| Compound | Space group | Case | Theory | Remark | Result | observed |
|---|---|---|---|---|---|---|
| tetragonal Lu$_2$SrS$_2$H$_4$ | I4/mmm | uniaxial strain ε = +0.5% along [100] | DFT-r2SCAN | - | theoretical minimum vertical band gap 2.124 eV | - |
| tetragonal ZnCuMg$_6$ | I4/mmm | - | DFT-HSE06 | - | theoretical band gap E$_g$ 0.00 eV | - |
| AlSb | - | ε$_{biax}$ = +1.6% in the (110) plane | DFT-HSE06 | - | theoretical band gap E$_g$ 1.64 eV | unstrained AlSb (sphalerite, F-43m): band gap = 1.6 eV (298 K) |
| In2Ga2AlP5 | Imm2 | - | DFT-PBEsol | - | bulk modulus B 77 GPa | - |
| orthorhombic GaPdPt$_2$ | Fmmm | - | DFT-PBEsol | - | bulk resistivity at room temperature 21.8 μΩ·cm | - |
| tetragonal CoHf$_2$ | I4/mcm | - | rVV10 | - | DOS within ~0.2 eV of E$_F$ 1.130 states/eV per atom | - |
| Pb3SnSTe3 | R3m | +1% uniaxial strain along [0001] | DFT-HSE06 | - | softest optical mode frequency at q = 0 (negative if unstable) 22.61 cm-1 | - |
| orthorhombic GaYTe$_2$ | Amm2 | - | PET-MAD-S 1.6 (machine-learned potential) | doubtful: this method may have relaxed the cell to another structure than the given one | softest optical mode frequency at q = 0 (negative if unstable) 50.64 cm-1 | - |
| tetragonal Ga$_2$Fe$_2$La | I4/mmm | - | DFT-HSE06 | - | theoretical band gap E$_g$ 0.00 eV | - |
| SO2 | Aea2 | - | rVV10 | doubtful: two programs disagree under rVV10 | average volume per atom 17.1 Å³/atom | volume = 18.45 Å³/atom (143 K, diffraction) |
| cubic HgCa$_2$Si | Fm$\bar{3}$m | - | MACE-MPA-0 (machine-learned potential) | - | VRH shear modulus G 27.19 GPa; Young's modulus (Voigt–Reuss–Hill average) 66.59 GPa; elastic stiffness constant C$_{11}$ 73.94 GPa; elastic stiffness constant C$_{12}$ 23.48 GPa; elastic stiffness constant C$_{44}$ 28.58 GPa; Poisson's ratio from the Hill-averaged bulk and shear moduli 0.225 | - |
| orthorhombic Zn$_2$AgNiSr | Cmcm | - | MACE-MPA-0 (machine-learned potential) | - | bulk modulus B 50 GPa | - |
| trigonal AlInScN$_3$ | P3m1 | ε$_{biax}$ = +1% in the (0001) plane | DFT-r2SCAN | - | ε$_⊥$ (normal to the (0001) plane) -0.412 % | - |
| tetragonal SnPt$_2$Ir | P4/mmm | - | DFT-PBEsol | - | elastic-constant Debye temperature T$_D$ 311.0 K | - |
| hexagonal CuLiLa$_2$Si$_2$ | P$\bar{6}$m2 | - | MACE-MPA-0 (machine-learned potential) | - | softest optical mode frequency at q = 0 (negative if unstable) 64.74 cm-1 | - |
| tetragonal AlTlCu$_2$Se$_4$ | I$\bar{4}$2m | - | DFT-r2SCAN | - | ρ$_{calc}$ 5.937 g/cm3; mean distance to the closest neighbouring atom 2.451 Å; lattice parameter along the a axis 5.779 Å; c 11.29 Å; average nearest-neighbor distance at the 4-coordinate Tl site 2.715 Å | - |